With MACE-MPA-0+D3(BJ) (machine-learned potential), we obtain for C$_{18}$H$_{15}$NO$_{2}$ (space group P2$_{1}$) (at 1.5 GPa) an average volume per atom of 9.0 Å³ per atom. In the lab, C18H15NO2 (P21) at ambient pressure shows a volume of 9.53 Å³/atom (193 K, diffraction).

With optB88-vdW, we obtain for KHBr2 (space group I4/mcm) (+1.5% shear strain between [001] and [100]) an average electron effective mass of 0.35 m_e.

Calculations on GaAlAu$_{2}$O$_{4}$ (space group R-3m) with DFT-PBEsol yield an isotropic shear modulus μ (Hill approximation) of 66.33 GPa, a Hill-averaged Young's modulus of 177.6 GPa, a c$_{11}$ of 283.0 GPa, a c$_{12}$ of 102.2 GPa and a c$_{13}$ of 111.8 GPa.

Calculations on Ga$_{4}$Fe$_{5}$Mn (space group P4/mmm) with DFT-PBEsol yield an average volume per atom of 11.6 Å³ per atom.

With DFT-PBEsol, we obtain for Mg3PtPd8 (space group R-3m) an average volume per atom of 16.7 Å³ per atom.

With DFT (r2SCAN), we obtain for La$_{4}$Ge$_{2}$SSe (space group Cmmm) (at 1 GPa) an average volume per atom of 28.5 Å³ per atom.

Calculations on Cu$_{2}$CaO$_{3}$ (space group Cmmm) with hybrid DFT (HSE06) yield a DOS near E$_{F}$ (about ±0.2 eV) of 0.234 states/eV per atom.

With hybrid DFT (HSE06), we obtain for RhPt6Ag3 (space group P3m1) a total magnetic moment per atom of 0.33 μB per atom.

Calculations on C$_{18}$H$_{16}$S$_{2}$ (space group P2$_{1}$/c) with r²SCAN+D3(BJ) yield a maximum first-shell bond length around hydrogen of 1.097 Å.

Calculations on Bi$_{2}$ScZr$_{3}$La$_{4}$Sb$_{2}$ (space group C2) with PET-OMat-S (machine-learned potential) yield a ΔE$_{f}$ of -0.71 eV/atom.

Calculations on CSe$_{2}$ (space group Pa-3) (at 1 GPa) with MS-PBEl yield a hole effective mass (harmonic mean over directions) of 1.005 m_e.

Calculations on TiTa (space group P4/nmm) with DFT-PBEsol yield an average volume per atom of 17.1 Å³ per atom.